First-principles data

According to dielectric-dependent hybrid r2SCAN, tetragonal InGaP<sub>2</sub> (space group P-4m2) has a computed fundamental gap including SOC of 1.93 eV. Experimentally, InGaP2 (alloy, F-43m) has a band gap of 1.9 eV (295 K).
According to hybrid DFT (HSE06), tetragonal CuInS<sub>2</sub> (space group I-42d) has a computed fundamental gap including SOC of 1.20 eV. When it is measured, the band gap is 1.55 eV (bulk).